## Nb2O5 [Pbam], +1% uniaxial strain along [010]
HSE results
calculated band gap: 4.0 eV
experiment: unstrained Nb2O5 (amorphous): band gap 3.4 eV

## orthorhombic InGaTe2 [I222]
WC results
calculated band gap: 0.0 eV

## orthorhombic GaAlPSb [Pmm2], ε_biax = -2% in the (010) plane
GGA-PBEsol results
calculated band gap: 0.3 eV

## rhombohedral SrAl2TiO6 [R32]
rSCAN results
calculated band gap: 2.1 eV

## monoclinic Ge5SiN8 [Pm], pressure: 20 GPa
HSE06@PBE results
calculated band gap: 4.3 eV

## monoclinic Mg2ZnCl6 [C2/m], ε_biax = -2% in the (001) plane
LDA (VWN) results
calculated band gap: 4.5 eV

## TaNbCN [P3m1], +1% uniaxial strain along [1-100]
r²SCAN results
calculated band gap: 0.0 eV

## sylvite (potassium chloride), pressure: 8 GPa
r²SCAN results
calculated band gap: 6.7 eV
experiment: KCl (Fm-3m) at ambient pressure: band gap 8.5 eV

## trigonal NbMoSe3Te [P3m1], ε_biax = +0.8% in the (0001) plane
r²SCAN results
calculated band gap: 0.0 eV

## trigonal Al3B3N5P [P3m1]
LDA results
remark: doubtful: the cell's symmetry or starting geometry may have kept it from a lower structure
calculated band gap: 1.0 eV

## orthorhombic TiNbSi2 [Pmmm], +3% [010] uniaxial strain
GGA-PBEsol results
calculated band gap: 0.0 eV

## cubic silver selenide [Fm-3m], ε_biax = +2.4% in the (001) plane
r²SCAN results
calculated band gap: 0.0 eV
experiment: unstrained Ag2Se (β, orthorhombic, P212121): band gap 0.15 eV (bulk)

## SiO2 [P6222]
PBEsol+D3 results
calculated band gap: 5.8 eV
experiment: SiO2 (phase not stated): band gap 9.0 eV (indirect)

## InGa3N4 [P3m1], -1% uniaxial strain along [0001]
mBJ results
calculated band gap: 1.9 eV
experiment: InGa3N4 (alloy, P63mc): band gap 2.55 eV (film, 105 nm, 295 K, optical transmission)

## triclinic HfZr3O8 [P1], ε_biax = -4.5% in the (001) plane
GW (G₀W₀@PBEsol) results
calculated band gap: 5.6 eV

## monoclinic CrTiCO [Cm]
GGA-PBEsol results
calculated band gap: 0.0 eV